Computed values

We ran PBE0 on ordered Ba₀.₅Ca₀.₅HfO₃ (Pmm2) (at a pressure of 4 GPa) and found that its calculated E_g (direct) is 6.150 eV.
When ordered W₀.₂₅Mo₀.₇₅Se₂ (Pmm2) (+0.75% (010) biaxial strain) is calculated with r2SCAN+rVV10 (remark: doubtful), the m_e* is 0.90 m₀.
When KFeSe2 (C2/c) is calculated with DFT (r2SCAN), the maximum local spin moment is 3.178 Bohr magnetons. In experiments on KFeSe2 (C2/c), the ordered moment is 3 μB (for Fe, give or take 0.2).
We ran TPSS on zincblende CdSe and found that its G_H is 14.76 GPa, its Hill-averaged Young's modulus is 40.76 GPa, its elastic constant C11 is 68.29 GPa, its elastic constant C12 is 51.52 GPa and its elastic constant C44 is 21.54 GPa. When CdSe (F-43m) is measured, the Young's modulus is 53 GPa (film, on GaSb (211)B substrate, nanoindentation). When CdSe (P63mc) is measured, the shear modulus is 15.3 GPa.